{"formula": "zinc-blende BP", "xc": "optB88-vdW", "volume per atom [Å^3/atom]": 12.1, "experimental value": "volume = 11.77 Å³/atom (diffraction)"}
{"formula": "B1 NaF", "xc": "r2SCAN+D4", "volume per atom [Å^3/atom]": 11.9, "experimental value": "volume = 12.49 Å³/atom (341 K, diffraction)"}